First-principles data

Within r2SCANh, Ge$_{16}$IrO$_{48}$SbSn$_{6}$ [P1, #1] is found to have a volume per atom of 13.0 Å³/atom.
PaGa3 [P63/mmc] was studied in r2SCAN, where its G-modulus equals 57 GPa and its Young's modulus E equals 145 GPa.
Al$_{4}$Nb$_{3}$O$_{14}$ [P3, #143] was studied in r2SCAN, where its density equals 4.72 g cm⁻³, its decomposition energy (negative if stable) equals 80 meV per atom and its atomisation energy per atom equals 6.46 eV per atom.
Within r2SCAN, the (10$\bar{1}$4) N$_{3}$ScW surface [R3c, #161] is found to have a specific surface energy of 1.54 J/m^2.
HfTi2Nb2C4As [P63/mmc] was studied in r2SCAN, where its volume per atom equals 12.2 Å³/atom.
BaGe$_{2}$Rh$_{2}$ [I4/mmm, #139] was studied in r2SCAN, where its bulk modulus equals 71 GPa.
the (0001) AsCdSeY surface [P$\bar{3}$, #147] was studied in r2SCAN+rVV10, where its specific surface energy equals 0.24 J/m^2.
Ac$_{2}$Al$_{9}$ [I4/mmm, #139] was studied in r2SCAN, where its G-modulus equals 27 GPa and its Young's modulus E equals 73 GPa.
Within RPBE, the (101) surface of SmNiSn [Pnma] is found to have a ΔE_C (RPBE) of 2.32 eV.
Within HSE06, Bi$_{14}$O$_{34}$S$_{5}$ [C2, #5] is found to have a calculated smallest direct gap of 1.96 eV.
InLi$_{5}$Te$_{3}$ [Pnma, #62] was studied in r2SCAN+rVV10, where its magnetic moment per atom equals 0.00 μB/atom.
Within r2SCAN, the (02$\bar{2}$1) ScTc$_{4}$Ti$_{2}$ surface [R$\bar{3}$m, #166] is found to have a specific surface energy of 2.76 J/m^2.
Within r2SCAN+rVV10, CuInTe2 [Pmc21] is found to have a volume per atom of 29.8 Å³/atom. Experiment gives CuInTe2 (I-42d) a volume of 29.33 Å³/atom (diffraction).
F$_{15}$Mn$_{2}$Ti$_{2}$ [C2, #5] was studied in r2SCAN+U+rVV10 (remark: the magnetic order is undecided), where its largest local moment equals 3.25 Bohr magnetons, its J$_{s}$ equals 0.36 T and its E(lowest non-FM order) − E(FM) equals 0.0 meV per magnetic atom.
Within r2SCAN, the (01$\bar{1}$5) B$_{2}$CZr$_{2}$ surface [R$\bar{3}$m, #166] is found to have a workfunction of 3.89 eV.
Br$_{6}$SnV$_{2}$ [P2/m, #10] was studied in r2SCAN, where its density equals 4.21 g cm⁻³, its decomposition energy (negative if stable) equals 72 meV per atom and its atomisation energy per atom equals 3.36 eV per atom.
Within r2SCAN+rVV10, GaLiO$_{2}$ [I4$_{1}$/amd, #141] is found to have a G-modulus of 104 GPa and a Young's modulus E of 255 GPa.
Within r2SCANh, Ca8PtGe15O40 [Pm] is found to have a calculated band gap with SOC of 2.74 eV, a density of 5.40 g cm⁻³ and a decomposition energy (negative if stable) of 23 meV per atom.
Within r2SCAN, the (01-18) surface of TiW4C5 [R-3m] is found to have a workfunction of 5.04 eV.
Within r2SCAN, CuMg$_{2}$ [P6$_{2}$22, #180] is found to have a density of 3.50 g cm⁻³, a decomposition energy (negative if stable) of -32 meV per atom, an atomisation energy per atom of 2.53 eV per atom and a DOS at E$_{F}$ of 0.32 per eV per atom.
Cu3AsS4 [I-42m] was studied in HSEsol, where its volume per atom equals 17.8 Å³/atom. Experimentally, Cu3AsS4 (Pmn21) has a volume of 18.27 Å³/atom (diffraction).
Within HSE06, NaIn7As6Te2 [P-4m2] is found to have a calculated smallest direct gap of 0.58 eV and a calculated band gap with SOC of 0.48 eV.
Ag$_{8}$O$_{19}$Sb$_{6}$ [I23, #197] was studied in r2SCAN, where its formation enthalpy equals -1.03 eV per atom.
Pt$_{2}$Ru [P6$_{3}$/mmc, #194] was studied in r2SCAN+rVV10, where its calculated band-gap energy equals 0.00 eV.
Within r2SCAN, delafossite CuO$_{2}$Y [R$\bar{3}$m, #166] is found to have a volume per atom of 15.3 Å³/atom.
Within HSE06, Al$_{2}$Ga$_{2}$Re$_{3}$Si$_{4}$Tc [P4mm, #99] is found to have a calculated smallest direct gap of 1.48 eV and a calculated band gap with SOC of 0.73 eV.
Within r2SCAN+rVV10, the (0001) AuHg$_{2}$ surface [P6$_{3}$/mmc, #194] is found to have a workfunction of 4.31 eV.
Within r2SCAN, Ba$_{4}$O$_{24}$Sr$_{4}$TaW$_{3}$Zn$_{4}$ [P$\bar{4}$3m, #215] is found to have a magnetic moment per atom of 0.00 μB/atom.
Within r2SCAN, CoRu3Si4 [Im-3m] is found to have a volume per atom of 12.1 Å³/atom.
Within r2SCAN+rVV10, FeNiSb$_{2}$TiZr [R3m, #160] is found to have a G-modulus of 81 GPa and a Young's modulus E of 206 GPa.
CsRhTe$_{2}$ [R$\bar{3}$m, #166] was studied in r2SCAN+rVV10, where its density equals 6.71 g cm⁻³, its decomposition energy (negative if stable) equals 33 meV per atom and its atomisation energy per atom equals 3.63 eV per atom.
Within HSE06, O$_{9}$Te$_{4}$ [R$\bar{3}$, #148] is found to have a calculated smallest direct gap of 3.79 eV.